How well do first-principles methods describe Ba2MgMoO6 (Fm-3m)?

Lattice constant a
- calculated, PBEsol: 8.067 Å
- calculated, r²SCAN: 8.095 Å
- calculated, HSE06: 8.075 Å
- lab: 8.084 Å

Band gap
- calculated, GW (G₀W₀@r2SCAN): 3.80 eV
- calculated, r2SCANh: 3.31 eV
- calculated, PBE0: 4.23 eV
- calculated, r2SCAN+U: 2.55 eV
- calculated, DD-r2SCANH with spin-orbit coupling: 4.21 eV
- calculated, DD-r2SCANH: 4.20 eV
- calculated, HSE06: 3.46 eV
- calculated, r2SCAN+rVV10: 2.50 eV
- calculated, an optimally tuned hybrid with spin-orbit coupling: 3.99 eV
- calculated, r²SCAN: 2.48 eV
- calculated, PBEsol: 2.10 eV
- calculated, PBE: 2.14 eV
- calculated, LDA: 2.08 eV
- calculated, AM05: 2.15 eV
- lab: 2.7 eV (powder, diffuse reflectance)

Highest zone-center phonon (calculated without LO-TO splitting)
- calculated, r2SCAN+U: 781 cm⁻¹
- calculated, PBEsol: 776.4 cm⁻¹
- calculated, r²SCAN: 779 cm⁻¹
- lab: 779 cm⁻¹ (powder, Raman)